AuMoV₂ (space group P4/nmm, #129); r2SCAN+D3(BJ); atomic volume 14.6 Å3/atom
CuP₂Y (space group I-4m2, #119); PBEsol; orientation-averaged ρλ product 25.55 10⁻¹⁶ Ω m²; basal-plane ρλ 24.39 10⁻¹⁶ Ω m²; c-axis resistivity–mean free path product 28.25 10⁻¹⁶ Ω m²; Poisson's ratio νH in the Hill approximation 0.248; polycrystalline P-wave velocity 6.177 km/s; transverse wave speed cT in a polycrystalline solid 3.575 km/s
Al₃As₂N (space group Cmc2₁, #36); r2SCAN; atomic volume 17.6 Å3/atom
AuGaHgY (space group F-43m, #216); PET-OMat-S (machine-learned potential); frequency of the lowest Γ-point optical mode (negative values denote imaginary frequencies) 76.63 cm-1
Al₂B₅N₆P (space group R3m, #160), +3% biaxial strain parallel to (0001); PET-OMat-S (machine-learned potential); ΔE vs. the undeformed cell 23.33 meV per atom; direction-averaged in-plane stress σip (positive for tension) 14.74 GPa
CuNb3O8 (space group C2/c); HSE06 (remark: without LO-TO splitting); highest Γ-point phonon frequency 901 cm-1
chalcopyrite silver gallium disulfide (space group I-42d, #122), -3% biaxial strain parallel to (110); PET-OMat-S (machine-learned potential); atomic volume 21.4 Å3/atom [experimental value: unstrained AgGaS2 (I-42d): volume 21.15 Å³/atom (diffraction)]
Lu4S3O4 (space group Amm2), on the lattice of Y4S3O4; optB88-vdW; calculated minimum direct band gap 1.927 eV